Task: estimate the DFT (PBE) result for a (0001) thin film of Si3N4 (around 7 Å in thickness).
Answer: conduction band minimum below the vacuum level 3.85 eV

Q: What does DFT (r2SCAN) give for the (100) surface of WCrSi4 (C2/m) (11.5 Å film) (remark: doubtful)?
A: The DOS near EF (about ±0.2 eV) is 0.396 states/eV per atom.

Task: estimate the DFT-LDA result for a (110) thin film of SiS2 (roughly 10 Å in thickness, outermost S sites occupied by Te).
Answer: E_vac − E_VBM 5.62 eV

Q: What does SevenNet-0 (machine-learned potential) give for GeSiC(010) surface (C2/m, #12) (3.4 Å slab)?
A: The surface energy γ is 0.52 J/m2.

Q: What does hybrid DFT (HSE06) give for zinc-blende CuCl(110) surface (7.5 Å slab)?
A: The conduction band minimum below the vacuum level is 3.30 eV.

Task: estimate the DFT (PBEsol) result for the (110) surface of Li2AuGa intermetallic (F-43m, #216) (4.4 Å slab).
Answer: vacuum work function 3.21 eV

Q: What does DFT (PBEsol) give for a 2D sheet of In6Te5S?
A: The mean distance to the closest neighbouring atom is 2.715 Å, the vertical height h between the lowest and highest atoms is 5.644 Å, the unit cell dimension a is 7.261 Å, the average bond length from Te to its 3 closest atoms is 2.825 Å and the average bond length from S to its 3 closest atoms is 2.543 Å.

Q: What does PBE0@PBE give for Se substituting for S (site 2 of 2) in Ca2HfZrS6 (R3) (1 in 18)?
A: The calculated largest energy gap near the Fermi level is 3.273 eV and the calculated ε(lowest unoccupied) − ε(highest occupied) is 3.273 eV.

Task: estimate the DFT (PBE) result for Nb5CN4(001) surface (I4/m, #87) (8.8 Å slab).
Answer: surface energy γ 1.18 J/m2

Q: What does revPBE give for Fe (Fm-3m, #225) (remark: doubtful)?
A: The DOS near EF (about ±0.4 eV) is 1.654 states/eV per atom.

Task: estimate the TPSS result for the (111) surface of K2S (Fm-3m) (12.7 Å film) (remark: doubtful: it includes the strain energy of another functional's geometry).
Answer: surface energy γ 0.15 J/m2

Q: What does PBE0+D4 give for beta-Ga2O3 (C2/m, #12)?
A: The calculated largest energy gap near the Fermi level is 4.521 eV and the calculated ε(lowest unoccupied) − ε(highest occupied) is 4.521 eV.
In experiments on it, the band gap is 4.9 eV (bulk).

Q: What does DFT (PBE) give for PdSeS(001) surface (P21/c, #14) (11.6 Å slab)?
A: The DOS near EF (about ±0.2 eV) is 0.280 states/eV per atom.

Task: estimate the DFT-LDA result for alpha-quartz-type GaAsO4.
Answer: atomic volume 13.0 Å³/atom
Measurements on it find a volume of 13.63 Å³/atom (293 K, diffraction).

Q: What does DFT (PBE) give for the (111) surface of L12 Fe3Pt (Pm-3m) (10.6 Å film)?
A: The net magnetization is 2.12 μB/atom.

Task: estimate the DFT-LDA result for ZrTe2 (P-3m1) (remark: doubtful: it includes the strain energy of another functional's geometry).
Answer: formation enthalpy -0.94 eV/atom
Experimentally, ZrTe2 (P-3m1) has a formation enthalpy of -294.1 kJ/mol, or -1.016 eV/atom (powder, 298.15 K, fluorine combustion calorimetry).

Q: What does PET-OMAD-S+D3(BJ) (machine-learned potential) give for ordered CsPbBr2.75Cl0.25 (Pm, #6)?
A: The bulk modulus K is 19 GPa.

Q: What does optB88-vdW give for a 2D sheet of 1T-PtSSe (layer count 1)?
A: The cleaving energy is 0.46 J/m2.

Q: What does PBE+D3(BJ) give for P replacing Se (PSe) in ZrSnS2Se2 (P2/m, #10) (substitution level 1/8) (remark: doubtful)?
A: The DOS near EF (about ±0.4 eV) is 0.239 states/eV per atom.

Task: estimate the HSE06@PBE result for O replacing N (ON) in BN (Cmc21, #36) (1-in-16 doping, with +1.6% equibiaxial strain parallel to (11-20)).
Answer: calculated largest energy gap near the Fermi level 4.258 eV, calculated ε(lowest unoccupied) − ε(highest occupied) 1.398 eV, total spin moment per cell 1 μ_B and largest on-site spin moment 0.168 μ_B
Experimentally, undoped BN (phase not stated) has a band gap of 6.4 eV (300 K, indirect).

Task: estimate the DFT-LDA result for the (010) surface of bismuth selenide Bi2Se3 (Pnma, #62) (6.2 Å slab).
Answer: E_vac − E_VBM 4.88 eV

Q: What does DFT (PBE) give for C49 TiSi2(001) surface (Cmcm, #63) (5.4 Å slab) (remark: doubtful)?
A: The DOS near EF (about ±0.2 eV) is 0.477 states/eV per atom.

Q: What does HSE06@PBE give for AlBN2 (P3m1, #156)?
A: The calculated bandgap is 5.54 eV.

Q: What does DFT (PBE) give for the titanium vanadium tungsten oxide TiV2WO10 (Pmn21, #31) (remark: doubtful)?
A: The harmonic average of the effective mass of holes over crystal directions is 2.238 m_e.

Task: estimate the PBE0 result for the aluminum niobium oxide AlNbO4 (Cmc21, #36).
Answer: calculated bandgap 5.33 eV

Task: estimate the optB88-vdW result for ordered Ga0.8Al0.2Sb0.6As0.4 (Imm2, #44).
Answer: calculated bandgap 0.00 eV

Q: What does PET-MAD-S 1.6 (machine-learned potential) give for ordered Al0.5Ga0.5P0.5As0.5(010) surface (Pmc21, #26) (6.8 Å slab)?
A: The surface energy γ is 0.63 J/m2.

Q: What does DFT (PBE) give for GaSc2AlB2N6 (Cm)?
A: The ρ is 3.921 g/cc, the mean distance to the closest neighbouring atom is 1.758 Å, the unit cell dimension a is 11.16 Å, the lattice constant b is 3.122 Å, the lattice constant c is 7.215 Å and the conventional-cell β is 99.93 deg.

Task: estimate the MS2 result for Si replacing Al (SiAl) in Ga2AlAsSb2 (P3m1, #156) (substitution level 1/4) (remark: doubtful: it includes the strain energy of another functional's geometry).
Answer: energy of substitution 1.43 eV

Task: estimate the DFT (r2SCAN) result for Ge replacing Ga (GeGa) in ordered Sc0.75Ga0.25N (R-3m, #166) (substitution level 1/4) (remark: doubtful: it includes the strain energy of another functional's geometry).
Answer: energy of substitution 1.34 eV

Task: estimate the hybrid DFT (HSE06) result for PbSnSTe(11-20) surface (R3m, #160) (6.5 Å slab).
Answer: E_vac − E_VBM 4.56 eV

Q: What does DFT-LDA give for the (100) surface of titanium silicide TiSi (Cmmm, #65) (3.6 Å slab)?
A: The DOS near EF (about ±0.2 eV) is 1.459 states/eV per atom.